| compound | symmetry | case | method | remark | volume per atom [Å3/atom] | measured |
|---|---|---|---|---|---|---|
| NbV4C3 | P63/mmc | at 5 GPa | PET-OMat-S (machine-learned potential) | - | 10.7 | - |
| TiSi3O8 | R3m, rhombohedral | ordered, space group R3m, 50% unlike pairs | SevenNet-0+D3(BJ) (machine-learned potential) | - | 18.9 | - |
| SrZn2N2 | P2/m, monoclinic | +0.8% [100] uniaxial strain | DFT-PBEsol | - | 14.5 | - |
| HfWAlC | P-6m2, hexagonal | at 2 GPa | DFT-PBEsol | - | 14.3 | - |
| β-Sn3N4 | P63/m, hexagonal | - | PBE+D3(BJ) | - | 17.2 | - |
| PbZnSSe | Pmm2, orthorhombic | - | DFT-PBE | - | 26.6 | - |
| Bi2TeI | R-3m, rhombohedral | -1.2% equibiaxial strain in (0001) | PBE+D3 | - | 38.2 | - |
| ZrTiN2 | R-3m, rhombohedral | - | DFT-PBEsol | - | 10.5 | - |
| zinc-blende BeSe | F-43m, cubic | - | GFN1-xTB (tight binding) | - | 17.0 | - |
| Sn4Si4C5Ge3 | P3m1, trigonal | at 1.5 GPa | DFT (LDA) | - | 16.1 | - |
| Cd3MgTe4 | Cmmm, orthorhombic | - | DFT-PBEsol | - | 26.8 | - |
| Ag2CuClBr2 | P3m1, trigonal | - | PET-OMat-S (machine-learned potential) | - | 22.0 | - |
| CdZn7S6Te2 | P3m1, trigonal | +0.5% equibiaxial strain in (11-20) | DFT-PBEsol | - | 22.1 | - |
| GaAlPSb | P3m1, trigonal | - | r2SCAN+rVV10 | - | 24.5 | - |
| ZrO2 | Pca21, orthorhombic | - | DFT-PBE | - | 11.5 | volume 11.28 Å³/atom (diffraction) |
| wurtzite CdTe | P63mc, hexagonal | - | DFT-PBEsol | - | 33.9 | CdTe (F-43m): volume 34.01 Å³/atom (diffraction) |
| InGa2AlO6 | Cm, monoclinic | at 12 GPa | MACE-MPA-0+D3(BJ) (machine-learned potential) | - | 10.0 | - |
| Zr2Co2In | P4/mbm, tetragonal | -3% [100] uniaxial strain | SevenNet-l3i5 (machine-learned potential) | - | 17.3 | - |
| FeCuHgAl | P4mm, tetragonal | at 8 GPa | CHGNet 0.3.0 (machine-learned potential) | - | 13.9 | - |
| Hf2CoNi3Si4 | C222, orthorhombic | -1% [100] uniaxial strain | DFT-PBEsol | - | 13.1 | - |
| Ga2MnSi | Fm-3m, cubic | - | PET-OMat-S (machine-learned potential) | not the ground state | 16.4 | - |
| MgCdNF | P3m1, trigonal | at 6 GPa | DFT-PBEsol | - | 14.3 | - |
| MnMoGe2 | P21, monoclinic | - | MACE-MPA-0 (machine-learned potential) | - | 14.9 | - |
| La2SnN2S2 | P-6m2, hexagonal | - | PET-OMAD-S (machine-learned potential) | - | 20.1 | - |
| B2 ScPt | Pm-3m, cubic | - | DFT-PBE | - | 18.0 | volume 17.48 Å³/atom (diffraction) |
| Ca2N | R-3m, rhombohedral | at 3 GPa | PET-OMAD-S (machine-learned potential) | - | 21.7 | Ca2N (R-3m) at ambient pressure: volume 24.02 Å³/atom (298 K, diffraction) |
| B2 TiPt | - | - | DFT-PBEsol | - | 15.5 | volume 16.26 Å³/atom (diffraction) |
| PdAu3 | C2/m, monoclinic | +1.6% equibiaxial strain in (100) | EAM (force field) | - | 16.6 | - |
| WMoSe3Te | P3m1 | -3% uniaxial strain along [1-100] | rev-vdW-DF2 | - | 21.3 | - |
| Al | I4/mmm, tetragonal | - | DFT (LDA) | - | 17.7 | Al (Fm-3m): volume 16.60 Å³/atom (diffraction) |
| Pb2SnTiO6 | R3m, rhombohedral | - | DFT-PBE | - | 13.5 | - |
| RuCuAl | F-43m, cubic | - | DFT-PBEsol | - | 14.7 | - |